trigonal CN$_{4}$Ti$_{2}$W$_{3}$ [P3m1, trigonal] was studied in DFT (PBEsol) (remark: without LO-TO splitting), where its highest-frequency Γ mode without LO–TO splitting equals 721 cm^-1. tetragonal SnZr$_{3}$ [I4/mmm, tetragonal] was studied in DFT (PBEsol), where its V/N equals 21.8 Å³/atom. In experiments on SnZr3 (Pm-3n), the volume is 22.31 Å³/atom (diffraction). Within DFT (r2SCAN), WNbMo4 [P-3m1] is found to have a wavenumber of the lowest-lying optical phonon at the Brillouin zone centre (negative if imaginary) of 167.7 cm^-1. TiZrSSe3 [P3m1] was studied in rVV10, where its E$_{form}$ equals -1.28 eV atom⁻¹.